Simulation summary

ordered W0.5Mo0.5Al (Pmmm, orthorhombic)
functional: hybrid DFT (HSE06)
calculated energy band gap: 0.0 eV

Na2MgSbH (P4/mmm, tetragonal)
functional: DFT (r2SCAN)
formation energy: -0.4 eV per atom

MgVSn (P4/nmm, tetragonal), external pressure of 4 GPa
functional: DFT-PBEsol
calculated energy band gap: 0.0 eV

ordered Mg0.5Hg0.5O (R-3m, rhombohedral)
functional: SCAN+rVV10
calculated smallest direct gap: 2.703 eV

Al3NPAs (P3m1, trigonal), (11-20) in-plane biaxial strain of +0.5%
functional: DFT-PBEsol
average volume per atom: 18 Å^3/atom

Ti2PtNiAl2 (P-6m2, hexagonal)
functional: DFT-PBEsol
B_0: 160 GPa

W2IrCu (Cmmm, orthorhombic)
functional: PET-MAD-S 1.6 (machine-learned potential)
average volume per atom: 14 Å^3/atom

Cd3Sn3S4Se2 (P3m1, trigonal)
functional: DFT-PBEsol
theoretical density: 6.038 g/cm3
mean distance to the closest neighbouring atom: 2.796 Å
lattice parameter a: 3.987 Å
cell parameter along the c axis: 19.57 Å
average distance from the Cd site to its 6 nearest neighbors: 2.754 Å

Mo2Nb2CN3 (Pmm2, orthorhombic), lattice parameters set to Ta2Nb2CN3 values
functional: hybrid DFT (HSE06)
DOS within ~0.2 eV of E_F: 0.234 states/eV per atom

TaCr2Mn (F-43m, cubic), (111) in-plane biaxial strain of -1.2%
functional: DFT (r2SCAN)
remark: without LO-TO splitting
ω_max(Γ): 299 cm^-1

tetragonal MoGe2, uniaxial [001] strain of +0.8%
functional: DFT (r2SCAN)
average volume per atom: 15 Å^3/atom
lab value: unstrained MoGe2 (Pnma): volume = 15.65 Å³/atom (diffraction)

LaPtSb (P6_3mc, hexagonal)
functional: AM05
DOS within ~0.2 eV of E_F: 0.310 states/eV per atom

Mg2ZnCd3Se4Te2 (Cm, monoclinic)
functional: r2SCAN+rVV10
formation energy: -0.8 eV per atom

MgLa2Y (P4mm, tetragonal), (001) in-plane biaxial strain of +0.8%
functional: DFT (r2SCAN)
average volume per atom: 33 Å^3/atom

MgCdZnTe3 (Imm2, orthorhombic)
functional: PET-MAD-S 1.6 (machine-learned potential)
lowest zone-center optical phonon frequency (negative if imaginary): 38.28 cm^-1
mean phonon thermal conductivity κ_ph at a temperature of 300 K: 6.642 W/m·K
average κ_L at 300 K (isotopically pure): 6.850 W/m·K

Sn7STe6 (R-3m, rhombohedral)
functional: MACE-MPA-0 (machine-learned potential)
shear modulus (VRH average): 20.38 GPa
VRH Young's modulus: 52.18 GPa
elastic stiffness coefficient c11: 65.57 GPa
elastic stiffness coefficient c12: 23.16 GPa
elastic stiffness coefficient c13: 31.18 GPa
elastic stiffness coefficient c33: 54.38 GPa

La2RuGe (Amm2, orthorhombic)
functional: PET-OMat-S (machine-learned potential)
remark: without LO-TO splitting
ω_max(Γ): 180 cm^-1

GaSb (Fm-3m, cubic)
functional: mTASK
DOS within ~0.2 eV of E_F: 0.499 states/eV per atom
⟨v_F⟩: 12.59 10⁵ m/s

FeIr7 (Fm-3m)
functional: PBEsol+SOC
remark: not the ground state
DOS within ~0.2 eV of E_F: 1.045 states/eV per atom
highest spin magnetic moment among all atomic sites: 2.746 Bohr magnetons
maximum absolute local orbital moment: 0.111 Bohr magnetons

Cs4RbAgO2Te (P4/mmm, tetragonal)
functional: r2SCAN+D4
⟨ε_∞⟩: 3.419
polarization-averaged long-wavelength refractive index: 1.849

Nb2SnSSe5 (P3m1, trigonal)
functional: DFT (LDA)
DOS within ~0.2 eV of E_F: 0.539 states/eV per atom

Ti4NiPd (Cmmm, orthorhombic)
functional: DFT (LDA)
remark: doubtful: it includes the strain energy of another functional's geometry
formation energy: -0.4 eV per atom

Ta5Rh (P4/mmm, tetragonal)
functional: DFT (r2SCAN)
basal-plane ρ_e-ph at 300 K: 16.83 micro-ohm cm
phonon-limited electrical resistivity ρ_c at 300 K: 40.80 micro-ohm cm
dimensionless electron–phonon coupling λ_el-ph: 0.628
electron mean free path at 300 K: 5.027 nm

ZrCuSi2 (P4/nmm, tetragonal)
functional: hybrid DFT (HSE06)
remark: without LO-TO splitting
ω_max(Γ): 357 cm^-1

YRh2Sn (I4/mmm, tetragonal), +3% shear, axes [110] and [001]
functional: PET-OMAD-S (machine-learned potential)
elastic strain energy: 3.420 meV atom⁻¹
tangential stress: 2.059 GPa

Se2S (C2, monoclinic)
functional: r2SCAN+rVV10
remark: doubtful: it relaxed to a cell whose proportions differ from the given one's by over 8%
average volume per atom: 26 Å^3/atom

Fe3Al (Fm-3m), +2.4% biaxial strain in the (111) plane
functional: DFT-PBEsol
calculated energy band gap: 0.0 eV
lab value: unstrained Fe3Al (Fm-3m): band gap = 0 eV (metallic, no gap)

RbK4CuO2S (P4/mmm, tetragonal)
functional: DFT-PBEsol
B_0: 27 GPa

CrB-type NbB
functional: HSEsol+SOC
calculated energy band gap: 0.0 eV
lab value: band gap = 0 eV (B_f, a metal, no gap)

AgZrRuRh (F-43m, cubic)
functional: HSEsol
lowest zone-center optical phonon frequency (negative if imaginary): 136.8 cm^-1

Mg2Cd2Te3S (Cm, monoclinic)
functional: hybrid DFT (HSE06)
calculated energy band gap: 2.0 eV

LaGe2TaO8 (I-4, tetragonal)
functional: DFT (r2SCAN)
remark: without LO-TO splitting
ω_max(Γ): 793 cm^-1